First-principles data

cubic GdTl3(111) surface (space group Pm-3m) (t_film = 5.5 Å) was studied in GGA-PBEsol, where its max. atomic spin moment m_s equals 7.397 μ_B. A neutral B vacancy (site 2 of 2) in AlBN2 (space group Cm) (under -0.5% of biaxial strain in the (001) plane (on the ordered crystal's own axes), 32-atom cell) was studied in GGA-PBE (remark: doubtful), where its max. atomic spin moment m_s equals 0.572 μ_B. Within r²SCAN+rVV10, CoCl2 (space group C2/m) is found to have a max. atomic spin moment m_s of 2.597 μ_B. In the lab, CoCl2 (R-3m) shows an ordered moment of 3 μB (for Co, neutron diffraction). Within GGA-PBE, rhombohedral LaBi2FeO6 (space group R3) is found to have a max. atomic spin moment m_s of 4.122 μ_B. Within HSE03, monoclinic Ba2MnO3 (space group C2/c) (remark: not the ground state) is found to have a max. atomic spin moment m_s of 3.912 μ_B. orthorhombic PbMnO4 (space group Cmmm) (in-plane biaxial strain of -1.2%, (001)-oriented, i.e. {001} in the tetragonal setting) was studied in GGA-PBE, where its max. atomic spin moment m_s equals 2.462 μ_B. Within HSE, tetragonal Sr3Fe2O5Br2 (space group I4/mmm) (remark: not the ground state) is found to have a max. atomic spin moment m_s of 3.920 μ_B. When it is measured, the ordered moment is 4.08 μB (for Fe, 4 K, neutron powder diffraction). hexagonal Cs2TiPCl(11-20) surface (space group P-6m2) (t_film = 6.4 Å) was studied in HSE, where its max. atomic spin moment m_s equals 0.850 μ_B. Within GGA-PBEsol, a (001)-oriented film of GdSb (thickness ~9 Å, Lu replacing the outermost Gd atoms) is found to have a max. atomic spin moment m_s of 7.139 μ_B. cubic TiFeCo2 (space group Fm-3m) was studied in GGA-PBE, where its max. atomic spin moment m_s equals 2.906 μ_B. Within GGA-PBEsol, the point defect N_O (site 2 of 3) in orthorhombic HfTi3O8 (space group Cmmm) (x_N = 12.5%) (remark: doubtful) is found to have a max. atomic spin moment m_s of 0.242 μ_B. Within vdW-DF-C09, orthorhombic NiTiTa2O8 (space group Imm2) is found to have a max. atomic spin moment m_s of 1.519 μ_B. A nanosheet of rhombohedral CrFeBr6 (space group R3) (1L) was studied in LDA (remark: not the ground state), where its max. atomic spin moment m_s equals 3.732 μ_B. Within GGA-PBEsol, hexagonal CoCu(10-10) surface (space group P63/mmc) (t_film = 6.4 Å) is found to have a max. atomic spin moment m_s of 1.679 μ_B. rokühnite (H4FeO2Cl2) was studied in r²SCAN (remark: doubtful: it relaxed to a cell whose proportions differ from the given one's by over 8%), where its max. atomic spin moment m_s equals 3.647 μ_B. Within GGA-PBEsol, tetragonal CaCo2As2(101) surface (space group I4/mmm) (t_film = 3.7 Å) is found to have a max. atomic spin moment m_s of 0.001 μ_B and a density of states within about 0.2 eV of the Fermi energy of 0.793 states/eV per atom.